Formula  Symmetry  Theory  Result  experiment
PtLi2Sb  #216  r2SCAN+rVV10  energy of formation -0.71 eV per atom  -
TlInO2Cl2  P21/m  r2SCAN+rVV10  volume 20.1 Å³ per atom  -
Rh2CaSi2  #139  r2SCAN+rVV10  net moment 0.00 μB per atom  -
CdPd2Dy5  #140  DFT-r2SCAN  energy of formation -0.58 eV per atom  -
ZrSiTe  #129  DFT-PBE  volume 23.3 Å³ per atom  volume 21.66 Å³/atom (295 K, diffraction)
alpha-GeTe  R3m  r2SCAN+D4  net moment 0.00 μB per atom  -
Si: silicon with 1 Pd and 2 H added, and 1 Si removed, in charge state −1, structure c0b74b  -  Ours   (PBEsol)  energy from the start -1.94 eV  -
zinc-doped GaSb with a dopant concentration of 10^20.05 cm⁻³, annealed at 400 °C after growth at 600 °C, an anion share of 0.7 and a hydrogen partial pressure of 10^−1 bar  -  VASP (PBEsol with hybrid band edges)  log10 of the holes per cm³ 20.05; acceptor level 0.0107 eV; log10 of the compensating charge per cm³ 16.66; log10 of the solubility per cm³ 20.30; supersaturation -0.142 eV  -